DFT results

Formula, Space group, System, experiment, Functional, Remark, Result
BaSrSi, F-43m, "neutral Sr vacancy, 24-atom cell", -, HSE06 hybrid DFT, doubtful, calculated gap between filled and empty levels 0.163 eV
hafnium oxide (010) surface, #60, 11.4 Å slab, "bulk HfO2 (monoclinic, P21/c): smallest direct gap = 5.61 eV (powder, 300 K, diffuse reflectance)", r²SCAN+D3(BJ), -, calculated smallest direct gap 4.689 eV